formula; symmetry; functional; V/N [A^3/atom]; experiment
MgNi2Ge2; #63; DFT (r2SCAN); 15; -
rocksalt RbBr; #225; r²SCAN+rVV10; 40; volume = 40.65 Å³/atom (diffraction)
PrSbO4; #14; DFT (r2SCAN); 14; -
As2TeSe2; #12; r²SCAN+rVV10; 26; -
double perovskite Sr2GdTaO6; -; DFT (r2SCAN); 14; -
Y5Ni6; #65; DFT (r2SCAN); 19; -
Na2Au; I4/mcm; DFT (r2SCAN); 25; volume = 25.31 Å³/atom (diffraction)
TlSr8Al11O24Se2; #81; hybrid DFT (HSE06); 18; -